PrC3O6H3 (R3m): theory against experiment

Lattice constant a. Calculations give 10.59 Å with PBEsol. Experiment gives 10.634 Å (296 K, diffraction).

Lattice constant c. Calculations give 4.046 Å with PBEsol. Measurements give 4.081 Å (296 K, X-ray diffraction).

Volume. Calculations give 10.36 Å³/atom with r²SCAN. Experiment gives 10.25 Å³/atom (296 K, diffraction).